Formula	Space group	System	lab value	Method	Remark	Result
FeSr2I6	No. 225	-	-	PET-MAD-S 1.6 (machine-learned potential)	-	mean atomic volume 34.8 Å^3/atom
carborundum	No. 156	-	-	LDA	-	density of electronic states g(E) within roughly 0.2 eV on either side of the Fermi level 0.170 states/eV per atom
Pt3SnS8	-	nanosheet	-	PBEsol	-	length of lattice vector a 7.121 Å; average nearest-neighbor distance ⟨dNN⟩ 2.397 Å; thickness between the outermost atoms 2.614 Å
WNbS3Te	No. 25	+0.8% [001] uniaxial strain	-	PBE+D3(BJ)	-	length of lattice vector a 3.288 Å; lattice parameter b 12.56 Å; c-axis length 5.714 Å; theoretical density 7.041 g/cc; average nearest-neighbor distance ⟨dNN⟩ 2.476 Å; minimum first-shell coordination distance d_min of Te 2.721 Å
W2NbSi6	No. 21	-	-	r2SCAN	doubtful: it includes the strain energy of another functional's geometry	formation energy -0.34 eV atom⁻¹
simple cubic Bi	Pm-3m	-	Bi (R-3m): volume 35.07 Å³/atom (78 K, diffraction)	PET-OMat-S (machine-learned potential)	-	mean atomic volume 35.3 Å^3/atom
SiSn	Pm-3m	-	-	PBEsol	doubtful: it includes the strain energy of another functional's geometry	energy difference ΔE with respect to the R3m phase 196.9 meV per atom
cubic perovskite barium metatitanate	-	+3% [001] uniaxial strain	-	PBE	-	strain-induced change in total energy 7.500 meV per atom; uniaxial normal stress (compression negative) 5.841 GPa
Ti2ZrSr3O9	No. 123	(110) plane strained biaxially by +1%	-	r2SCAN	-	CBM effective mass 0.69 mₑ
Ag2Cu3NiSn2	R3m	at 1.5 GPa	-	PBE	-	density of electronic states g(E) within roughly 0.2 eV on either side of the Fermi level 0.340 states/eV per atom
In4ZnCdO8	No. 216	-	-	PBE	doubtful: it includes the strain energy of another functional's geometry	formation energy -1.45 eV atom⁻¹
Ti3MoSi4	Pmmm	-	-	LDA	-	formation energy -0.48 eV atom⁻¹
vanadium(V) sulfide	No. 139	at 1.5 gigapascals	-	LDA	-	density of electronic states g(E) within roughly 0.2 eV on either side of the Fermi level 0.661 states/eV per atom
MnEuO2	No. 166	(0001) plane strained biaxially by +2%	-	MACE-MPA-0 (machine-learned potential)	not the ground state	strain-induced change in total energy 6.307 meV per atom; average of the two in-plane principal stresses (tension taken as positive) 3.530 GPa
bismuth oxysulphide	No. 139	-	-	PBE	-	calculated band gap Eg 0.74 eV
NbGaC2	No. 186	-	-	PBE	-	elastic modulus C13 85.64 GPa; elastic modulus C33 253.4 GPa; elastic modulus C44 38.11 GPa; Poisson's ratio νH in the Hill approximation 0.332; longitudinal wave speed cL in a polycrystal 6.400 km/s; transverse acoustic velocity vT in polycrystalline form 3.213 km/s
wurtzite cadmium monosulfide	-	(0001) plane strained biaxially by +0.75%	unstrained CdS (P63mc): density 4.87 g/cm³; unstrained CdS (wurtzite, P63mc): a = 4.16, c = 6.76 Å (300 K)	PBE	-	length of lattice vector a 4.235 Å; c-axis length 6.794 Å; theoretical density 4.547 g/cc; average nearest-neighbor distance ⟨dNN⟩ 2.578 Å; minimum first-shell coordination distance d_min of S 2.578 Å; d_max from S to its first coordination shell 2.580 Å
cubic perovskite neodymium aluminum oxide	No. 221	-	NdAlO3 (R-3c): volume 10.69 Å³/atom (diffraction)	PBEsol	not the ground state	mean atomic volume 10.3 Å^3/atom
full-Heusler Co2MoGe	-	-	-	PET-OMat-S (machine-learned potential)	-	mean atomic volume 12.7 Å^3/atom
Na3NbO8	I-42m	-	-	PBE	without LO-TO splitting	highest Γ-point phonon frequency 880 cm-1
Mo2WNbS8	No. 25	-	-	rev-vdW-DF2	-	density of electronic states g(E) within roughly 0.4 eV on either side of the Fermi level 0.298 states/eV per atom
KLiAu2S2	Amm2	+1.6% biaxial strain in the (001) plane, other dimensions held	-	r2SCAN+D3(BJ)-ATM	-	calculated direct gap Eg,dir 2.419 eV
Al3YN4	No. 12	-	-	PBEsol	-	harmonic mean of the directional hole effective masses 0.520 mₑ
rutile titanium(IV) oxide	-	-	smallest direct gap 3.2 eV (rutile)	HSE06	-	calculated direct gap Eg,dir 3.322 eV